Simulation summary

- AgGaSe<sub>2</sub> (space group P-4m2): PET-MAD-S 1.6 (machine-learned potential) volume per atom 24.8 Å³ per atom; vs experiment: AgGaSe2 (I-42d): volume = 24.42 Å³/atom (diffraction)
- Ta<sub>2</sub>V<sub>3</sub>Mn (space group R-3m): SG4 volume per atom 14.2 Å³ per atom
- Ca<sub>2</sub>MgTeO<sub>6</sub> (space group C2/m): r²SCAN conduction-band effective mass 0.54 mₑ
- Ca<sub>2</sub>VI<sub>6</sub> (space group P-31m): HSE06+D3 ρ<sub>calc</sub> 4.186 g cm⁻³, mean nearest-neighbour distance 2.946 Å, lattice parameter a 7.573 Å, cell parameter along the c axis 7.128 Å, average distance between Ca and its 6 nearest neighbours 3.125 Å
- MgNiO<sub>2</sub> (space group I4<sub>1</sub>/amd), under biaxial strain of +1% in the (001) plane: r²SCAN (remark: not the ground state; without LO-TO splitting) highest-frequency Γ mode without LO–TO splitting 518 cm-1
- CaScNi<sub>2</sub>Al<sub>4</sub> (space group Amm2): PBEsol mean density of states in a window of roughly ±0.2 eV centred on E<sub>F</sub> 0.527 states/eV per atom, polycrystalline shear modulus in the Voigt-Reuss-Hill approximation 54.60 GPa, isotropic Young's modulus in the Voigt–Reuss–Hill (VRH) scheme 136.1 GPa, ν (Hill average) 0.246, longitudinal sound speed in the polycrystalline material 6.472 km s⁻¹, transverse sound velocity v<sub>t</sub> of the polycrystalline aggregate 3.754 km s⁻¹
- TiAu<sub>4</sub> (space group I4/m), under biaxial strain of +1.6% in the (110) plane: r²SCAN strain energy E<sub>s</sub> 4.777 meV/atom, avg. in-plane stress (+ = tension) 2.754 GPa
- Pt<sub>7</sub>Ga (space group Fm-3m): r²SCAN λ<sub>e</sub>-ph 0.605, conduction-electron mean free path at 300 K 3.139 nm